DFT results

Compound  Symmetry  System  Theory  Remark  Result  experimental value
trigonal B2PAs  P3m1  biaxially strained by -1.2% in the (0001) plane  GW (G0W0@PBE)  -  theoretical smallest direct gap 3.332 eV  -
hexagonal boron nitride  P-6m2  +2% uniaxial deformation along [1-100]  r2SCAN+rVV10  -  mean transverse strain -0.183 %  -
orthorhombic NiRu2Cu5  Pmmm  -  PET-OMat-S (machine-learned potential)  -  lowest optical phonon at the zone centre (negative if imaginary) 68.88 cm⁻¹  -
cubic silver phosphate  -  biaxially strained by +1.5% in the (001) plane  PBE0  -  theoretical smallest direct gap 2.609 eV; median energy of the optical transitions 10.91 eV  -
rhombohedral TaVCo3Cu  R3m  -  r2SCAN+rVV10  doubtful: the cells may be in different spin or electronic states, so their differences needn't come from the stated change  volume 12 Å³/atom  -
orthorhombic AgAu2Fe4  Cmmm  -  PBEsol  -  energy of formation 0.2 eV/atom  -
CH3N3O2S  P-1  +3% uniaxial strain along [001]  r2SCAN+rVV10  -  hole mass (harmonic mean over directions) 5.329 m_e; energy relative to the unstrained cell 0.193 meV/atom; uniaxial stress, positive in tension 0.238 GPa  -
orthorhombic LuCo  Cmcm  -  MS-PBEl  -  mean Fermi velocity 1.899 10⁵ m/s  -
Ga6PAs5  C2  +1% uniaxial strain along [100]  PBEsol  -  theoretical smallest direct gap 0.575 eV  -
trigonal FeCo9Ni2  P3m1  -  PBEsol  -  bulk modulus 234 GPa  -
tetragonal Li2TlAsS4  I-42m  -  r2SCAN  -  onset of strong absorption (10 per μm) 3.181 eV; reflectance at 589 nm 21.55 %; refractive index at 589 nm 2.729; extinction coefficient at 589 nm 0.096; refractive index at 193 nm 2.307; extinction coefficient at 193 nm 1.927  -
wurtz-stannite Ag2HgGeS4  -  -  r2SCAN  -  energy of formation -0.3 eV/atom  -
HfWO5  Pm  +2% biaxial strain in the (001) plane, other dimensions held  PET-OMat-S (machine-learned potential)  -  energy relative to the unstrained cell 14.47 meV/atom; mean in-plane stress, positive in tension 8.308 GPa  -
monoclinic Hf3ZrC2  Pm  -1% uniaxial deformation along [010]  r2SCAN  -  lattice constant a 5.644 Å; lattice constant b 3.258 Å; lattice constant c 5.729 Å; density 10.96 g/cm³; mean distance to the nearest neighbour 2.258 Å; shortest distance from Zr to its first shell of neighbours 2.301 Å  -
rhombohedral PbSrAsBr  R3m  in the unit cell of PbSrPBr  rev-vdW-DF2  -  hole mass (harmonic mean over directions) 0.586 m_e; median energy of the optical transitions 3.822 eV  -
tetragonal Ba2TiSnO6  P4/mmm  -  r2SCAN+rVV10  doubtful: it includes the strain energy of another functional's geometry  energy of formation -3.1 eV/atom  -
rhombohedral Pb5Mg2Se2Te5  R3m  biaxially strained by +1.5% in the (0001) plane  PBEsol  -  volume 30 Å³/atom  -
face-centered cubic silver  -  biaxially strained by -1.5% in the (110) plane  r2SCAN  -  volume 17 Å³/atom  unstrained Ag (Fm-3m): volume 16.87 Å³/atom (diffraction)
Ti4CoCu  P4/mmm  +1% biaxial strain in the (110) plane, other dimensions held  PBEsol+DMFT  -  theoretical band gap 0.0 eV  -
In3AlGa2P3Sb3  P31m  on the lattice of In3AlGa2As3Sb3  PET-MAD-S 1.6 (machine-learned potential)  -  elastic constant C44 22.34 GPa; Poisson's ratio (Hill average) 0.241; longitudinal speed of sound in a polycrystal 4.200 km/s; transverse speed of sound in a polycrystal 2.455 km/s; elastic Debye temperature 264.5 K  -
tetragonal SrMoS4  I41/amd  (001) in-plane biaxial strain of +4.5%, no out-of-plane cell relaxation  HSE06  -  mean distance to the nearest neighbour 2.325 Å; shortest distance from Mo to its first shell of neighbours 2.177 Å; longest distance from Mo to its first shell of neighbours 2.177 Å  -
hexagonal Ti3VC2P2  P-6m2  P-6m2 chemical order, 15% hetero-pairs  r2SCAN  -  energy of formation -1.1 eV/atom  -
GaBN2  P3m1  +2% biaxial strain in the (0001) plane, other dimensions held  GW (G0W0@r2SCAN)  -  theoretical band gap 4.9 eV  -
LaAu6Si2  P4/mmm  +0.8% biaxial strain in the (001) plane  r2SCAN+rVV10  -  volume 19 Å³/atom  -